Simulation summary

## silver calcium aluminum telluride AgCa2AlTe4 (space group I-42m)
MACE-MPA-0 (machine-learned potential) results
V/N: 38.3 A^3/atom

## AlB2-type ZrB2 (space group P6/mmm)
SOGGA results
V/N: 10.0 A^3/atom
experimental value: volume = 10.18 Å³/atom (diffraction)

## RuN3O3Cl (space group P63mc)
HSE06+D3 results
V/N: 18.0 A^3/atom

## Na2Ba2UO2S4 (space group P-1), +1.2% uniaxial strain along [001]
PBEsol results
V/N: 22.8 A^3/atom
experimental value: unstrained Na2Ba2UO2S4 (P-1): volume = 22.92 Å³/atom (100 K, diffraction)

## Nb2Pt3 intermetallic (space group Immm)
PET-MAD-S 1.6 (machine-learned potential) results
V/N: 16.1 A^3/atom

## KBe2BO3Cl2 (space group R32)
r²SCAN results
V/N: 16.4 A^3/atom

## Si2GeSn (space group P2/m)
GFN1-xTB (tight binding) results
V/N: 24.6 A^3/atom

## Nb2MoWS6Se2 (space group P1), -3% biaxial strain in the (001) plane
r2SCAN+D3(BJ) results
V/N: 18.2 A^3/atom

## Ti2Ta2AgCu5 intermetallic (space group P4mm)
EAM (force field) results
remark: doubtful: it relaxed to a cell whose proportions differ from the given one's by over 8%
V/N: 15.0 A^3/atom

## LaYbH2O4 (space group Pm), -1.6% biaxial strain in the (100) plane
PBEsol results
V/N: 11.3 A^3/atom

## magnesium zinc tungsten sulfide MgZn3W4S16 (space group C2)
PBEsol results
V/N: 20.8 A^3/atom

## SbAs3Te6 (space group P21/m), +1.2% biaxial strain in the (001) plane
PBEsol results
remark: doubtful: it relaxed to a cell whose proportions differ from the given one's by over 8%
V/N: 29.8 A^3/atom

## ZnSnN2 (space group R3m), started as R3m
SevenNet-0+D3(BJ) (machine-learned potential) results
V/N: 13.7 A^3/atom

## C12H14N4O2 (space group P21/c), at 3 GPa
PET-OMat-S+D3(BJ) (machine-learned potential) results
V/N: 7.8 A^3/atom
experimental value: C12H14N4O2 (P21/c) at ambient pressure: volume = 9.33 Å³/atom (288 K, diffraction)

## lead copper titanium sulfide PbCu2TiS4 (space group I222), at 3 GPa
r²SCAN results
V/N: 19.7 A^3/atom

## In2Ga2AsSb3 (space group R-3m)
LDA results
V/N: 23.5 A^3/atom

## zinc cadmium selenide Zn2CdSe3 (space group Cmc21)
r²SCAN results
V/N: 24.6 A^3/atom

## RaO (space group P63mc)
PBEsol results
V/N: 27.6 A^3/atom

## Ti3Se5 (space group C2/c), +2.4% uniaxial strain along [010]
PET-OMat-S (machine-learned potential) results
V/N: 21.3 A^3/atom

## YIn4 intermetallic (space group P21/m)
MACE-MPA-0 (machine-learned potential) results
V/N: 25.6 A^3/atom

## Pt4Ru5 (space group I4/mmm)
PET-OMat-S (machine-learned potential) results
V/N: 14.6 A^3/atom

## vanadium chromium gallium carbide VCrGaC (space group P-3m1)
LDA results
V/N: 10.9 A^3/atom

## lithium ytterbium copper phosphide LiYbCu2P2 (space group P-3m1)
PET-OMat-S (machine-learned potential) results
V/N: 14.7 A^3/atom

## scandium indium gallium nitride Sc2InGa2N5 (space group R3m), at 1.5 GPa
r²SCAN results
V/N: 10.8 A^3/atom